ordered Sn₀.₂₅Ge₀.₂₅Si₀.₅O₂ (No. 5), uniaxial [100] strain of +1.6%
functional: PBE+D3(BJ)
calculated bandgap: 2.9 eV

ordered W₀.₅Mo₀.₅O₃ (No. 99)
functional: revPBE
remark: doubtful: the gap is so narrow that the bands may be crossed or inverted
calculated bandgap: 0.1 eV

LaPd2As2 (I4/mmm), -1% biaxial strain in the (001) plane
functional: DFT-LDA
calculated bandgap: 0.0 eV
measured: unstrained LaPd2As2 (ThCr2Si2 type, collapsed tetragonal, I4/mmm): band gap = 0 eV (a metal, no gap)

B2 CsI, (110) biaxial strain, ε = -1.2%
functional: WC+SOC
calculated bandgap: 3.3 eV
measured: CsI (B2 (CsCl type), Pm-3m): band gap = 6.4 eV (at zero pressure)

orthorhombic perovskite SrNbO₃, applied [010]–[100] shear of +1.2%
functional: DFT (PBE)
calculated bandgap: 0.0 eV

NiO (No. 129)
functional: LDA+U
calculated bandgap: 0.0 eV
measured: NiO (phase not stated): band gap = 4.0 eV (bulk, approximate value)

anatase HfO₂ (No. 141)
functional: DFT (PBEsol)
calculated bandgap: 4.5 eV
measured: HfO2 (phase not stated): band gap = 5.8 eV (approximate)

alpha-cristobalite SiO₂ (No. 92), under an applied pressure of 3 GPa
functional: HSE06+D4
calculated bandgap: 7.7 eV
measured: SiO2 (phase not stated) at ambient pressure: band gap = 9.0 eV (indirect)

TaNb₂N₃ (No. 12), under an applied pressure of 7.5 GPa
functional: DFT (PBE)
calculated bandgap: 0.0 eV

MgCd₂S₂Se (No. 156), (11-20) biaxial strain, ε = -0.8%
functional: HSE06@PBE
calculated bandgap: 2.0 eV

BiO₂ (No. 136), relaxed from Imma
functional: r2SCAN meta-GGA
calculated bandgap: 0.0 eV
measured: BiO2 (monoclinic, C2/c): optical gap = 2.0 eV (powder, UV-Vis diffuse reflectance)

AgI, free-standing 2D crystal
functional: HSE06 hybrid DFT
calculated bandgap: 3.2 eV

RbMg₂AsS (No. 119), lattice fixed to that of RbCd₂AsS
functional: r2SCAN0
calculated bandgap: 2.4 eV

CsSnClI₂ (No. 47)
functional: HSE06@PBE
calculated bandgap: 2.3 eV

CrB-type CaSi
functional: PBE+D3(BJ)
calculated bandgap: 0.0 eV

InAlAsBi (Pmm2), on the lattice of InAlAsSb
functional: PBE+D3
calculated bandgap: 0.0 eV

tetragonal perovskite BaTiO₃
functional: MS2
calculated bandgap: 2.1 eV
measured: band gap = 3.2 eV (undoped)

FeSe₂ (No. 58), lattice fixed to that of FeTe₂
functional: DFT (PBEsol)
calculated bandgap: 0.0 eV
measured: unstrained FeSe2 (orthorhombic, Pnnm): band gap = 1.0 eV

Ru2PtAgAl2 (P4mm)
functional: DFT (PBE)
calculated bandgap: 0.0 eV

Pb₂SnTiO₆ (No. 99)
functional: HSE06 hybrid DFT
calculated bandgap: 3.3 eV

MgZn3O4 (Pmm2), -1.6% uniaxial strain along [100]
functional: PBE+U
calculated bandgap: 2.1 eV
measured: MgZn3O4 (alloy, P63mc): band gap = 3.83 eV (film, optical absorption)

TiTaN₂ (No. 164), under an applied pressure of 15 GPa
functional: DFT (PBE)
calculated bandgap: 0.0 eV

MgZnSi2N4 (Pc)
functional: HSE06@PBE
calculated bandgap: 4.8 eV

SrTiN2 (P4/nmm)
functional: HSE06 hybrid DFT
calculated bandgap: 1.9 eV
measured: band gap = 1.63 eV (polycrystal, optical absorption edge)

ordered W₃Ga₀.₅Al₀.₅ (No. 200), ε = +2.4% along [110], all other strain components zero
functional: DFT (PBEsol)
calculated bandgap: 0.0 eV

SrInAs (No. 156)
functional: DFT (PBEsol)
calculated bandgap: 0.4 eV

Cs₃CuS (No. 194)
functional: DFT (PBEsol)
calculated bandgap: 1.7 eV

TiPBr (No. 187)
functional: PBE0
remark: doubtful: the step to a band edge, which was taken from another method's bands, may not hold here
calculated bandgap: 1.5 eV

CeLaTe₆, free-standing 2D crystal, ε_biax = +1% in plane
functional: HSE06 hybrid DFT
calculated bandgap: 0.0 eV

SnSi2S6 (C2)
functional: HSE06@PBE
calculated bandgap: 2.4 eV

D019 Fe₃Sn, NSP calculation
functional: DFT (PBE)
calculated bandgap: 0.0 eV

HfZrSiO6 (P3m1)
functional: r2SCAN meta-GGA
calculated bandgap: 2.8 eV